Calculations on Ni2B (I4/mcm) (+2% biaxial strain in the (001) plane) with PBEsol yield a mean density of states in a window of roughly ±0.2 eV centred on EF of 0.671 states/eV per atom, an E_strained − E_unstrained of 10.21 meV per atom and a half-trace of the in-plane stress tensor (compression negative) of 9.201 GPa.

Calculations on trigonal PtPbBiO6 (P312, trigonal) (+1.2% equibiaxial strain in (0001)) with SevenNet-0 (machine-learned potential) (remark: without LO-TO splitting) yield a highest Γ-point phonon frequency of 512 cm⁻¹.

Calculations on Rb2TlInTe2 (Pm) with GAM yield a V/N of 47.4 Å³/atom.

Calculations on CuGaO2 (I-42d) with mBEEF yield a V/N of 11.9 Å³/atom. As measured, CuGaO2 (R-3m) has a volume of 11.32 Å³/atom (diffraction).

With PBEsol, we obtain for tetragonal In4NP2As (P-4m2, tetragonal) (remark: without LO-TO splitting) a highest Γ-point phonon frequency of 393 cm⁻¹.

With r2SCAN+rVV10, we obtain for trigonal Ta3Co2Cu (P-3m1, trigonal) a V/N of 14.1 Å³/atom.

Calculations on orthorhombic Zr2CuB2 (Cmmm, orthorhombic) with TPSS (remark: doubtful: it includes the strain energy of another functional's geometry) yield a formation energy per atom of -0.64 eV/atom.

Calculations on orthorhombic CdZn3Se4 (Pmm2, orthorhombic) with r²SCAN (remark: without LO-TO splitting) yield a highest Γ-point phonon frequency of 222 cm⁻¹.